Calculated properties

When Sr₅Ca₃N₄Se (space group No. 8) is calculated with DFT-PBEsol, the formation energy is -0.86 eV/atom.
When CaBeSi₂N₄ (space group No. 82) is calculated with DFT (r2SCAN), the static dielectric constant is 22.4.
When Mg0.4Cd0.6Te (alloy, F-43m) is measured, the band gap is 2.35 eV (film, 5 K). We ran TASK on ordered Mg₀.₄Cd₀.₆Te (space group No. 119) and found that its calculated smallest direct gap is 2.676 eV.
When Ge₂Si₃C₂ (space group No. 160) (external pressure of 2 GPa) is calculated with hybrid DFT (HSE06), the volume is 14.7 Å³/atom.
When hexagonal InGaO3 (space group P63/mmc) (+2.25% shear strain between [0001] and [11-20]) is calculated with DFT (r2SCAN), the energy relative to the unstrained cell is 1.849 meV/atom and the shear stress is 2.288 GPa.
When CdBi₃N (space group No. 221) is calculated with TM, the density of states within about 0.2 eV of the Fermi level is 0.587 states/eV per atom.
We ran hybrid DFT (HSE06) on Si₆GeC₅ (space group No. 157) and found that its density is 3.563 g/cm³, its mean distance to the nearest neighbour is 1.934 Å, its lattice constant a is 5.547 Å, its lattice constant c is 5.267 Å, its mean distance from C to its 4 nearest neighbours is 1.920 Å and its mean distance from Ge to its 4 nearest neighbours is 2.254 Å.
When GaAlNP (space group No. 156) is calculated with hybrid DFT (HSE06), the formation energy is -0.55 eV/atom.